Formula; Symmetry; System; measured; Functional; Remark; Result
NbNiCu; I4mm; -; -; r2SCAN; -; heat of formation -0.05 eV atom⁻¹
potassium lanthanum sulfide; R-3m; -1.5% uniaxial strain along [1-100]; -; PBEsol; without LO-TO splitting; highest-frequency Γ mode without LO–TO splitting 241 cm-1
Mg2HgZn2S5; R3m; -; -; HSE06; -; computed min. direct gap 2.121 eV
rhombohedral graphite (carbon); R-3m; -2.4% biaxial strain in the (0001) plane; -; LDA; -; "strain-induced change in total energy 43.37 meV/atom; mean in-plane normal stress in the tension-positive convention -35.53 GPa"
CrB-type strontium monosilicide; Cmcm; -; volume = 27.64 Å³/atom (diffraction); MS-B86bl; -; volume per atom 28.3 Å3/atom
AlTi; Cmme; -; -; PBEsol+DMFT; -; "long-time d-shell moment in the paramagnet (maximum over sites) 0.219 μB; maximum instantaneous local moment of a d shell 1.676 μB; quasiparticle mass renormalization 1.208"
Cu8Ga; I4/mmm; -; -; HSE06; -; computed electronic band gap 0.00 eV
VRu3O8; Immm; -; -; GFN1-xTB (tight binding); -; volume per atom 10.2 Å3/atom
Sn2Pb2SSe3; R3m; -; -; AM05; doubtful: it includes the strain energy of another functional's geometry; heat of formation -0.52 eV atom⁻¹
Ba2N2Br; C2/c; -1.6% uniaxial strain along [100]; -; HISS; -; computed electronic band gap 0.00 eV
LaRhP; I41md; -1.6% uniaxial strain along [110]; -; PBEsol; -; "mean density of states in a window of roughly ±0.2 eV centred on E_F 0.539 states/eV per atom; strain-induced change in total energy 1.851 meV/atom; uniaxial normal stress (compression negative) -1.951 GPa"
ZnCrF6; R-3; -1.2% uniaxial strain along [0001]; -; HISS; -; frequency of the lowest Γ-point optical mode (negative values denote imaginary frequencies) 86.45 cm-1